cubic PbHfO3 in Pm-3m, at 16 GPa / HSE06@PBE / calculated minimum direct band gap: 3.506 eV [expt.: PbHfO3 (perovskite, Pbam) at ambient pressure: band gap 3.4 eV (optical measurement)]
2H-SnS2 in P-3m1, +2% biaxial strain in the (0001) plane / GW (G0W0@PBE) / calculated minimum direct band gap: 2.023 eV [expt.: unstrained SnS2 (P-3m1): smallest direct gap 2.88 eV (optical measurement)]
zinc-blende cadmium telluride / PBEsol+D3(BJ) / calculated minimum direct band gap: 0.681 eV [expt.: band gap 1.5 eV (zinc blende)]
cubic perovskite BTO, shear strain of +1.8% between the [001] and [110] directions / GW (G0W0@PBE) / calculated minimum direct band gap: 3.081 eV [expt.: unstrained BaTiO3 (Pm-3m): band gap 3.41 eV (thermal gap from high-temperature equilibrium conductivity (above 600 C), conductivity minimum vs PO2)]
AlGaIn₂O₆ in R3, +3% (112̄0) biaxial strain / WC / calculated minimum direct band gap: 1.888 eV
Al₃Cd₂InO₈ in Cm, +4.5% (001) biaxial strain / HSE06@PBE / calculated minimum direct band gap: 2.447 eV
C₂GeSi in P6̄m2 / LDA (VWN) / calculated minimum direct band gap: 0.396 eV
Hf₂O₆RbSc in Amm2, 7.5 GPa / r2SCANh / calculated minimum direct band gap: 5.217 eV
spinel silicon nitride / DFT-PBEsol / calculated minimum direct band gap: 3.241 eV [expt.: band gap 4.8 eV (cubic spinel, powder, soft X-ray absorption and emission spectroscopy)]
MgO₂Zn in P4/mmm / r2SCAN+D3(BJ) / calculated minimum direct band gap: 3.363 eV [expt.: MgO2Zn (alloy, P63mc): band gap 4.5 eV (film)]
As₂Ga₅P₃ in R3m, -0.75% (0001) biaxial strain / DFT-r2SCAN / calculated minimum direct band gap: 1.319 eV [expt.: GaP0.6As0.4 (alloy, F-43m): smallest direct gap 2.16 eV (polycrystal, 1e+17 carriers per cm³, 300 K, electroreflectance)]
KMgP in P4/nmm, -3% (110) biaxial strain / WC / calculated minimum direct band gap: 2.026 eV
K₃Nb₂O₉Ta in P4/mmm / DFT-PBEsol / calculated minimum direct band gap: 2.021 eV
ScCuH2F2 in R3m / revTPSS (remark: doubtful: the gap is so narrow that the bands may be crossed or inverted) / calculated minimum direct band gap: 0.549 eV
LaO₆Sc₂Y in P4/mmm / DFT-HSE06 / calculated minimum direct band gap: 4.050 eV
lithium indium oxide in P4/nmm, +1.5% (001) biaxial strain / PBE+D3(BJ) (remark: doubtful) / calculated minimum direct band gap: 1.313 eV
Be4Se3S in P-43m, -3% biaxial strain in the (111) plane, other dimensions held / GW (G0W0@PBE) / calculated minimum direct band gap: 3.414 eV
θ-aluminum oxide, uniaxial [001] strain of +1% / DFT-PBE / calculated minimum direct band gap: 4.635 eV [expt.: unstrained Al2O3 (α, R-3c): band gap 8.8 eV (direct)]
InAlMgO4 in R3m / HSE06+D4 / calculated minimum direct band gap: 4.263 eV
O₆Pb₂SnTi in Amm2 / DFT-HSE06 / calculated minimum direct band gap: 3.204 eV
w-boron nitride, -0.75% (0001) biaxial strain / DFT (LDA) / calculated minimum direct band gap: 8.234 eV [expt.: BN (hexagonal (layered), P63/mmc): smallest direct gap 6.42 eV (film, 300 K, photocurrent excitation spectroscopy)]
wurtzite lithium chloride, uniaxial [0001] strain of +0.8% / DFT-r2SCAN / calculated minimum direct band gap: 6.546 eV [expt.: unstrained LiCl (Fm-3m): optical gap 8.6 eV (lowest absorption peak)]
Ga₂InLuO₆ in R3 / revPBE / calculated minimum direct band gap: 2.128 eV
SiGe in Pm, +2% biaxial strain in the (001) plane / rev-vdW-DF2 (remark: doubtful: the gap is so narrow that the bands may be crossed or inverted) / calculated minimum direct band gap: 0.142 eV
GeSi₁₃ in R3m, uniaxial [11̄00] strain of -1% / DFT-PBE / calculated minimum direct band gap: 1.341 eV
Br₂ClLiNa₂ in P3m1, -3% (0001) biaxial strain / GW (G0W0@LDA) / calculated minimum direct band gap: 6.528 eV
CdHgMgSe₃ in P3m1, -0.8% (112̄0) biaxial strain / HSE06@PBE / calculated minimum direct band gap: 1.038 eV
Mg₃PbS₂Se₂ in Cmmm / HSE06@PBE / calculated minimum direct band gap: 2.752 eV
lithium indium selenide in Pna2₁, -1% (010) biaxial strain / HSE06@PBE / calculated minimum direct band gap: 2.565 eV [expt.: unstrained LiInSe2 (Pna21): band gap 2.86 eV]
MoSeTe₃W in P3m1, -2.4% (0001) biaxial strain / DFT-HSE06 / calculated minimum direct band gap: 1.387 eV
Ta2O5 in Pmm2, +2% biaxial strain in the (001) plane / HSE06@PBE / calculated minimum direct band gap: 4.239 eV [expt.: unstrained Ta2O5 (Amm2): band gap 4.0 eV (powder, diffuse reflectance)]
GeSb2Te4, sheet, -0.5% uniaxial strain in its plane, at right angles to a shortest lattice vector / LDA (VWN) / calculated minimum direct band gap: 0.521 eV